According to MS2, CuAgZnSiSe4 [I-4] (remark: doubtful: it includes the strain energy of another functional's geometry) has an E_form of -0.29 eV/atom.

According to rVV10, SnCl3 [C2/m] (at 8 GPa) (remark: doubtful: the cells may differ in a second way, such as a distortion that only some of them made, so their differences needn't come from the stated change) has a lowest zone-center optical phonon frequency (negative if imaginary) of -43.04 cm⁻¹.

According to LDA (VWN), Ni2CuGa [I-4m2] (with the lattice vectors of Ni2CuAl) has a total magnetic moment per atom of 0.00 μB per atom.

At the PET-OMAD-S (machine-learned potential) level, Ga3Al2N4P [R3m] shows a bulk modulus B of 153 GPa.

According to r2SCAN+D3(BJ), Al2SeSH2 [P1] (remark: doubtful) has a hole conductivity effective mass (directional harmonic mean) of 2.626 m0.

According to HSEsol, SrPtAs [P-6m2] has a calculated energy gap of 0.00 eV. As measured, SrPtAs (P63/mmc) has a band gap of 0 eV (a metal, no gap).

At the PET-OMAD-S (machine-learned potential) level, SnGe8Si3 [P3m1] shows an elastic constant C44 of 33.91 GPa, an isotropic Poisson ratio (VRH) of 0.251, a hardness (Vickers, empirical estimate) of 5.985 GPa, a longitudinal wave velocity of the polycrystalline aggregate of 5.015 km/s, a polycrystalline transverse sound velocity of 2.892 km/s and a θD from the mean sound velocity of 336.7 K.

According to HSE06+D3(BJ), TiSnPt3Se10 [P3m1] (at 1.5 GPa) has a calculated energy gap of 0.00 eV.